Simulation summary

PBEsol run on B2 O6 Pt1 Sr1 (space group No. 148), biaxially strained by +1% in the (11-20) plane finished: V/N = 11.6 A^3/atom
PET-OMat-S (machine-learned potential) run on Al7 Ni1 (space group No. 12) finished: lowest zone-center optical phonon frequency (negative if imaginary) = 64.90 cm^-1
BLYP run on Ga1 In1 Sb2 (space group No. 156) finished: V/N = 35.9 A^3/atom
r2SCAN run on CsK4CuO2Se (space group P4/mmm) finished: formation enthalpy = -1.22 eV per atom
PBEsol run on Ag2 Cd1 Se2 Sn1 Te2 (space group No. 42) finished: density = 5.968 g cm⁻³, average nearest-neighbor distance ⟨d_NN⟩ = 2.644 angstrom, a-axis lattice constant = 8.666 angstrom, cell length b = 8.878 angstrom, c-axis length = 12.44 angstrom, mean bond length between the Sn site and its 4 nearest neighbours = 2.686 angstrom
PET-OMat-S (machine-learned potential) run on O1 Ti6 (space group No. 162), [0001] axis strained uniaxially by +3.6% finished: V/N = 15.6 A^3/atom; vs lab value: unstrained O1 Ti6 (P-31m): volume 15.43 Å³/atom (diffraction)
PET-OMAD-S (machine-learned potential) run on A15 trichromium silicide, biaxially strained by -3% in the (111) plane finished: V/N = 10.7 A^3/atom; vs lab value: unstrained Cr3Si (Pm-3n): volume 11.81 Å³/atom (diffraction)
PBEsol+D3(BJ) run on Cd1 Mg5 S3 Se3 (space group No. 25) finished: V/N = 18.5 A^3/atom
MS0 run on O8 Si1 Sn6 (space group No. 216), at a pressure of 5 GPa finished: V/N = 16.6 A^3/atom; vs lab value: O8 Si1 Sn6 (P63mc) at ambient pressure: volume 18.77 Å³/atom (diffraction)
vdW-DF3-opt2 run on Hf2 Mo2 V1 (space group No. 166), [11-20] axis strained uniaxially by +2.4% finished: mean density of states in a window of roughly ±0.2 eV centred on E_F = 1.124 states/eV per atom
LDA run on HfZrPtS6 (space group P3m1) (remark: without LO-TO splitting) finished: highest-frequency Γ mode without LO–TO splitting = 354 cm^-1
r2SCAN+rVV10+SOC run on Na2 S3 Se1 Ta2 (space group No. 156) (remark: doubtful) finished: hole effective mass (harmonic mean over directions) = 0.612 mₑ
LDA run on Cd2 Pb2 S1 Se3 (space group No. 156) finished: hole effective mass (harmonic mean over directions) = 0.669 mₑ
PBEsol run on Ba2SrRe2O8 (space group R-3m) (remark: not the ground state; doubtful: two programs disagree under PBEsol) finished: highest spin moment of any atom = 0.831 μB
HSE06 run on Cu1 Ga3 Mg3 Pd2 (space group No. 189) finished: calculated energy gap = 0.00 eV
PBEsol run on LaNi2Ga2 (space group I4/mmm) finished: formation enthalpy = -0.54 eV per atom